First-principles data

niobium metal (Nb) by r²SCAN → phonon-limited resistivity at 300 K 19 μΩ cm; vs measured: resistivity = 15.2 μΩ cm (273 K)
In-W compound InW3 (space group Fm-3m) by rSCAN (remark: doubtful: it includes the strain energy of another functional's geometry) → formation energy 0.6 eV/atom
rock-salt HfC (space group Fm-3m), -1% biaxial strain in the (001) plane by PBEsol+SOC → volume 12 Å³/atom
barium magnesium antimonide BaMg2Sb2 (space group P-3m1), at 3 GPa by LDA (VWN) → hole mass (harmonic mean over directions) 0.228 m_e
NaCl-type scandium arsenide by WC → density of states within about 0.2 eV of the Fermi level 0.137 states/eV per atom, Drude plasma energy (mean over directions) 3.110 eV, resistivity times mean free path, ρλ (mean over directions) 37.76 10⁻¹⁶ Ω m²
titanium tantalum silicide TiTaSi2 (space group P4/mmm) by GGA-PBEsol (remark: doubtful: the cell is unstable against strain in DFT) → elastic constant C11 287.8 GPa, elastic constant C12 76.36 GPa, elastic constant C13 130.4 GPa, elastic constant C33 274.2 GPa, elastic constant C44 59.49 GPa
Mo-Au compound Mo3Au (space group Fm-3m) by MACE-MPA-0 (machine-learned potential) (remark: doubtful: the cell and its end members may not have kept one structure) → energy of mixing from Mo and Au in the Im-3m structure 414.5 meV/atom
NaNCO (space group R3m), +1.2% (0001) biaxial strain by MACE-MPA-0 (machine-learned potential) → volume 15 Å³/atom; vs measured: unstrained NaNCO (R3m): volume = 13.93 Å³/atom (diffraction)
GeSiC2 (space group R3m), -3.6% (11-20) biaxial strain by PBEsol on HSE06 bands+SOC → electron mobility at 300 K (mean over directions) 671.6 cm²/(V s), electron mobility at 300 K (normal to the strained plane) 691.2 cm²/(V s)
scheelite strontium tungstate (space group I4_1/a) by GGA-PBEsol → shear modulus (Hill average) 31.99 GPa, Young's modulus (Hill average) 83.53 GPa, elastic constant C11 120.3 GPa, elastic constant C12 64.68 GPa, elastic constant C13 44.09 GPa
hafnium tantalum carbide Hf2TaC3 (space group P-3m1) by GGA-PBEsol → phonon-limited resistivity at 300 K 18 μΩ cm
chalcopyrite Ga2PAs (space group I-42d) by GGA-PBEsol → calculated band gap 1.1 eV; vs measured: Ga2PAs (alloy, F-43m): band gap = 2.0 eV (300 K)